Calculated properties

[HSE06+D3(BJ)] CdI2-type SiS₂: calculated widest gap in the density of states around EF = 2.245 eV, calculated HOMO-LUMO gap = 2.245 eV
[SCAN+rVV10] TiV2WN2 (space group Imm2), (100) surface, 7.9 Å film: DOS near EF (about ±0.2 eV) = 0.674 states/eV per atom
[rev-vdW-DF2] Sb4 Se1 Te5 (space group R3m, No. 160), S on the Se site, 1 out of 4: substitution energy = -0.03 eV
[GGA-PBEsol] Ag2 As1 S3 (space group Cm, No. 8), Cl on the S site (next to 2 Ag and 2 As), 1 out of 15: substitution energy = -0.71 eV
[HSE06+D3(BJ)] Ta2PdS6 (space group C2/m) (remark: doubtful): calculated electronic band gap = 0.24 eV; vs observed: Ta2PdS6 (C2/m): band gap 0.82 eV (nanostructure, 3 layers)
[r2SCAN+SOC] Pt2 Te1 (space group P6₃/mmc, No. 194), (0001) slab, 13.0 Å thick: DOS near EF (about ±0.2 eV) = 0.391 states/eV per atom
[HSE06@PBE] BiSeI (space group Pnma): calculated smallest direct gap = 2.245 eV; vs observed: BiSeI (Pnma): smallest direct gap 1.39 eV (film, room-temperature photoluminescence peak)
[r2SCAN+D3(BJ)] Br6 Ca1 Th1 (space group Pmma, No. 51): mean atomic volume = 29.2 Å³/atom